Simulation summary

We ran PBEsol on VFeCoGe in F-43m (-1.5% uniaxial strain along [111]) and found that its total magnetic moment per atom is 0.5 μ_B/atom. Experimentally, unstrained VFeCoGe (alloy, Im-3m) has a saturation moment per atom of 0.4481 μB (100 K, magnetization isotherm to 3 T).
We ran PBEsol on Sc2CH2 in I-4m2 and found that its V/N is 17 Å^3/atom.
We ran PBE on chalcopyrite cadmium silicon diarsenide (+1.5% isotropic strain within the (001) plane) and found that its minimum optical phonon frequency ω_min at the Γ point (imaginary modes negative) is 46.15 1/cm.
When CaCd4La in F-43m is calculated with AM05, the calculated energy band gap is 0.0 eV.
When ordered CdS0.4Se0.4Te0.2 in I-4m2 is calculated with Stillinger-Weber (force field), the bulk modulus is 53 GPa.
We ran r2SCAN on the Au-In compound AuIn in R-3m and found that its density of states N(E) averaged over approximately EF ± 0.2 eV is 0.340 states/eV per atom.
When a freestanding sheet of boron nitride (BN) (+2.4% uniaxial strain along the shortest lattice vector, other dimensions fixed) is calculated with r2SCAN, the CBM depth below vacuum is 0.8 eV.
We ran PET-OMat-S (machine-learned potential) on hcp titanium and found that its θD from the mean sound velocity is 463.9 K. In the lab, Ti (P63/mmc) shows a Debye temperature of 420 K (α, calorimetric).
We ran PBEsol on Sc5AlN6 (scandium aluminum nitride) in C2/m and found that its minimum optical phonon frequency ω_min at the Γ point (imaginary modes negative) is 178.7 1/cm.
We ran PBE on HfVO4 (hafnium vanadium oxide) in I41md and found that its heat of formation is -2.8 eV atom⁻¹.
We ran PBE on MnTe2 in Fd-3m and found that its C44 is 13.78 GPa and its maximum local spin moment is 3.153 μ_B. In the lab, MnTe2 (cubic, Pa-3) shows an ordered moment of 5 μB (for Mn, 4.2 K).
We ran PBE on ordered Cd0.5Hg0.5Se0.5Te0.5 in R3m (P = 1 GPa) and found that its minimum optical phonon frequency ω_min at the Γ point (imaginary modes negative) is 23.60 1/cm.
We ran r2SCAN on cobalt metal (Co) in Fm-3m and found that its density of states N(E) averaged over approximately EF ± 0.2 eV is 0.657 states/eV per atom, its average Fermi velocity is 5.505 10⁵ m/s, its electron spin polarization in an energy window around EF is -62.06 % and its maximum local spin moment is 1.984 μ_B. In experiments on Co (cubic close-packed (fcc), nanocrystalline, Fm-3m), the ordered moment is 1.8 μB (film, 21.6 nm, for Co, 300 K, SQUID magnetometry).
We ran HSE06 on In5As4Sb in I-4m2 and found that its calculated smallest valence-to-conduction band gap at the same k-point is 0.313 eV.
We ran PBEsol on La2MnHfO6 in P4/mmm (at 1.5 GPa) and found that its total magnetic moment per atom is 0.3 μ_B/atom.
When ordered Na0.5Li0.5I3O8 in P-4 (P = 2.5 GPa) is calculated with HSE06+D3(BJ), the calculated smallest valence-to-conduction band gap at the same k-point is 4.098 eV.
When ordered ZnSe0.5S0.5 in P-4m2 (+1% isotropic strain within the (001) plane) is calculated with Stillinger-Weber (force field), the minimum optical phonon frequency ω_min at the Γ point (imaginary modes negative) is 138.6 1/cm.
We ran PBEsol on NbSiC2 in P3m1 (P = 8 GPa) and found that its unit cell dimension a is 3.156 angstrom, its length of lattice vector c is 21.61 angstrom, its crystallographic density Dx is 5.167 g/cm^3, its average nearest-neighbor distance is 1.937 angstrom and its mean bond length between the Nb site and its 4 nearest neighbours is 2.036 angstrom.
When the Ir-Ni compound IrNi2 in I4/mcm is calculated with revPBE, the density of states N(E) averaged over approximately EF ± 0.4 eV is 1.653 states/eV per atom, the electron spin polarization in an energy window around EF is -19.97 % and the maximum local spin moment is 0.383 μ_B.
We ran r2SCAN on KLaSn2O6 (potassium lanthanum tin oxide) in P4/mmm and found that its V/N is 13 Å^3/atom.
We ran PBE on ordered Cd0.2Zn0.8S in I-4m2 (+1% isotropic strain within the (110) plane) and found that its calculated energy band gap is 1.6 eV. Measurements on Cd0.2Zn0.8S (alloy, F-43m) find a band gap of 3.25 eV (film, 190 nm, optical absorption).
We ran PBE0@PBE on ordered InAl0.5Ga0.5O3 in Cm ((001)-plane biaxial strain: +1.5%, cell clamped out of plane) and found that its calculated energy band gap is 4.3 eV.
When Rb2PbSnIBr5 in Pmmm is calculated with revPBE+D3(BJ), the V/N is 42 Å^3/atom.
When HfTiGe2 in Pmmn is calculated with SCAN, the density of states N(E) averaged over approximately EF ± 0.4 eV is 0.425 states/eV per atom.
We ran PBEsol on NaCl-type stannous selenide (+2% isotropic strain within the (001) plane) and found that its crystallographic density Dx is 6.034 g/cm^3, its average nearest-neighbor distance is 2.962 angstrom, its shortest Sn–neighbor distance in the first coordination shell is 2.962 angstrom, its first-shell Sn bond distance (max.) is 3.030 angstrom and its lattice strain perpendicular to the (001) planes is -0.295 %. Measurements on unstrained SnSe (orthorhombic distorted rock salt, Pnma) find a density of 6.18 g/cm³ (300 K).
When AlB3N2P2 in R3m is calculated with PBEsol, the heat of formation is -0.6 eV atom⁻¹.
We ran vdW-DF-C09 on Zr3Si3N8 in R3 and found that its calculated energy band gap is 2.4 eV.
When KBe2BO3F2 in R32 (initialized in the C2 phase) is calculated with LDA, the calculated energy band gap is 6.0 eV. Measurements on KBe2BO3F2 (R32) find an optical gap of 8.45 eV (UV absorption edge).
We ran MACE-MPA-0 (machine-learned potential) on GaNbC2 in R3m and found that its heat of formation is 0.4 eV atom⁻¹.
We ran r2SCAN on the Ag-Cu-In compound AgCuIn4 in I422 (+3% [001] uniaxial strain) and found that its unit cell dimension a is 6.756 angstrom, its length of lattice vector c is 5.542 angstrom, its crystallographic density Dx is 8.280 g/cm^3, its average nearest-neighbor distance is 2.854 angstrom, its shortest Cu–neighbor distance in the first coordination shell is 2.771 angstrom and its first-shell Cu bond distance (max.) is 2.895 angstrom.
We ran PBE on CSi3 in R3m ((0001)-plane biaxial strain: +2.4%, cell clamped out of plane) (remark: doubtful) and found that its energy difference ΔE with respect to the unstrained lattice is 8.969 meV atom⁻¹.
We ran rigid-ion Morse (force field) on Ruddlesden-Popper Sr2SnO4 in I4/mmm (-2.4% biaxial strain in the (100) plane) and found that its energy difference ΔE with respect to the unstrained lattice is 13.87 meV atom⁻¹ and its mean in-plane stress (negative in compression) is -6.468 GPa.